Calculated properties

Q: What does GW (G0W0@r2SCAN) give for B3 MgTe (start: r²SCAN)?
A: The computed band gap is 4.3 eV.
In experiments on it, the band gap is 3.5 eV (quoted in the Experimental column of Table 1).

Task: estimate the DFT (r2SCAN) result for tetragonal ordered Hf3Sn0.125Ge0.875O8 [P-42m, no. 111].
Answer: ρ_calc 9.45 g/cm3, formation energy ΔEcp relative to the most competing phases 21 meV per atom and atomization energy per atom 7.10 eV atom⁻¹

Task: estimate the DFT (r2SCAN) result for monoclinic Si24 Ta11 W1 [C2, no. 5].
Answer: modulus of rigidity (G) 157 GPa and tensile modulus 374 GPa

Task: estimate the r2SCAN+rVV10 result for rhombohedral Al1 Ca2 Zn6 [R-3m, no. 166].
Answer: formation energy per atom -0.3 eV atom⁻¹

Q: What does DFT (r2SCAN) give for tetragonal C1 Hf1 Ta1 [I-4m2, no. 119] (non-spin-polarized)?
A: The ρ_calc is 13.75 g/cm3, the atomization energy per atom is 7.92 eV atom⁻¹ and the electronic DOS g(EF) is 0.564 per eV per atom.

Q: What does DFT (r2SCAN) give for the (10-11) hexagonal B1 Fe4 Gd1 surface [P6/mmm, no. 191]?
A: The work function is 3.5 eV.

Q: What does DFT (r2SCAN) give for the (11-20) hexagonal Ag1 Ca1 P1 surface [P63/mmc, no. 194]?
A: The specific surface energy is 0.8 J/m².

Q: What does DFT (r2SCAN) give for tetragonal In2 Sb1 Se1 [I41/amd, no. 141]?
A: The bulk modulus K is 58 GPa.